Calculated properties

Mn3SnC [R-3m] by MACE-MPA-0 (machine-learned potential) (remark: doubtful) → average volume per atom 12.4 Å³ per atom
In5GaSbAs5 [Cm] by DFT (PBEsol) → average volume per atom 28.3 Å³ per atom
FeAu7 [Im-3m] by MACE-MPA-0 (machine-learned potential) → average volume per atom 17.8 Å³ per atom
WMo3SeTe7 [P3m1] by r2SCAN+rVV10 → average volume per atom 25.0 Å³ per atom
RuIr [P4/mmm] by r2SCAN meta-GGA → average volume per atom 13.9 Å³ per atom
LuF3 [P-3m1] by PET-MAD-S 1.6 (machine-learned potential) → average volume per atom 13.7 Å³ per atom
CoNi3Al4 [Im-3m], +0.5% biaxial strain in the (001) plane by SevenNet-0 (machine-learned potential) → average volume per atom 12.0 Å³ per atom
BaBrI [F-43m], at p = 4 GPa by PET-OMAD-S+D3(BJ) (machine-learned potential) → average volume per atom 35.3 Å³ per atom
cubic CoGe, at p = 2 GPa by PET-MAD-S 1.6 (machine-learned potential) → average volume per atom 11.8 Å³ per atom
Pb2HfNbO6 [P4/mmm] by DFT-LDA → average volume per atom 13.2 Å³ per atom
TiRuO4 [P-421m] by DFT-LDA → average volume per atom 10.1 Å³ per atom
Mo6PtAl [Pm-3] by EAM (force field) → average volume per atom 16.2 Å³ per atom
SnPbSSe [P3m1] by DFT (PBE) → average volume per atom 29.2 Å³ per atom
Cs2Ag4Cl4IBr [Pm], -2.4% strain applied along the [001] axis by DFT (PBEsol) → average volume per atom 30.7 Å³ per atom
spinel LiV2O4, Imma symmetry before relaxation by DFT (PBE) → average volume per atom 10.1 Å³ per atom; vs observed: volume = 10.00 Å³/atom (295 K, diffraction)
LiBaLaTeO6 [F-43m] by r2SCAN meta-GGA → average volume per atom 12.8 Å³ per atom